When BaFeO3 (R3m) is measured, the volume is 13.08 Å³/atom (293 K, diffraction).
Q: What does r²SCAN give for 6H-BaFeO3 [P63/mmc]?
A: The mean atomic volume is 12.5 A^3/atom.

Task: estimate the derived from AMSET without the carriers' screening of phonons (r²SCAN's bands fitted to HSE06's, with spin-orbit coupling), and from the phonons' Boltzmann equation (r²SCAN+rVV10) result for BaP2 (barium phosphide) [P2_1/c, no. 14].
Answer: maximum n-type thermoelectric figure of merit at 600 K (κ_L scaled from 300 K) 0.458

Task: estimate the r²SCAN result for Pt3Ge2 (platinum germanide) [Cmcm, no. 63].
Answer: shear modulus 54 GPa and Young's modulus E 149 GPa

Task: estimate the r²SCAN+rVV10 result for CsMg4Sb2P [P4/mmm, no. 123].
Answer: ΔE_f -0.67 eV/atom

Q: What does HSE give for ZnGaON [Pca2_1, no. 29]?
A: The mean atomic volume is 11.7 A^3/atom.

Task: estimate the r²SCAN+rVV10 result for GaSi2Sb [I-42d, no. 122].
Answer: lattice thermal conductivity along the most conductive direction at 300 K (BTE, r2SCAN) 57.62 W/m·K and κ_L enhancement of the isotopically pure crystal over natural abundance at 300 K in r2SCAN with van der Waals interactions 7.67 %

Task: estimate the r²SCAN with the gap of HSE06, with independent particles result for double perovskite barium indium niobate.
Answer: largest principal refractive index in the long-wavelength limit 2.07 and WDD single-effective-oscillator energy E_o 9.1 eV

Q: What does r²SCAN give for Cu2BeSnS4 (copper beryllium tin sulfide) [I-4, no. 82] (temperature: 300)?
A: The lattice thermal conductivity along the most conductive direction at 300 K (BTE, r2SCAN) is 6.69 W/m·K, the lattice contribution to the thermal conductivity at 300 K (directional average, single isotope per element, r2SCAN + BTE) is 6.74 W/m·K, the r2SCAN BTE 4ph share of heat-carrying phonon scattering at T = 300 K is 13.0 %, the phonon mean free path at 50% cumulative lattice thermal conductivity at 300 K (BTE, r2SCAN) is 131.3 nm, the phononic thermal conductivity κ_ph parallel to the crystallographic a axis at 300 K from the BTE at the r2SCAN level is 6.65 W/m·K and the lattice thermal conductivity along the b axis at 300 K (BTE, r2SCAN) is 6.65 W/m·K.

Q: What does Boltzmann equation in r²SCAN+rVV10 give for LaCuTeS [P2_1/c, no. 14]?
A: The wave-like tunneling fraction of the lattice thermal conductivity at 300 K from r2SCAN with van der Waals corrections is 6.78 %, the ratio of maximum to minimum directional lattice thermal conductivity at 300 K from the Boltzmann transport equation with the r2SCAN functional is 1.59, the lattice thermal conductivity along the least conductive direction at 300 K (BTE, r2SCAN) is 1.63 W/m·K, the mode-averaged phonon linewidth normalized by frequency at 300 K in r2SCAN with van der Waals corrections is 2.0 % and the average lattice thermal conductivity at 300 K from the Boltzmann transport equation with r2SCAN is 2.04 W/m·K.

Q: What does r²SCAN+DMFT at 600 K give for CrWO4 [Cmmm] (remark: with mostly assumed scattering)?
A: The paramagnetic-state electron thermal conductivity at 600 K from dynamical mean-field theory is 13.9 W/m·K and the DMFT power factor in the paramagnetic state at 600 K is 18.2 μW/(cm K²).

Task: estimate the r²SCAN+rVV10 result for Bi3Se2S [P-3m1, no. 164].
Answer: calculated bandgap 0.00 eV

Task: estimate the linear response in r²SCAN result for Pd2AsSe [P21/c].
Answer: electron-phonon coupling constant λ 0.76